Benchmark for Ag(AsF6)F (Pnma)

Volume. Calculations give 14.14 Å³/atom with r²SCAN+rVV10 and 14.64 Å³/atom with r²SCAN. Measurements give 14.36 Å³/atom (diffraction) and 14.52 Å³/atom (diffraction).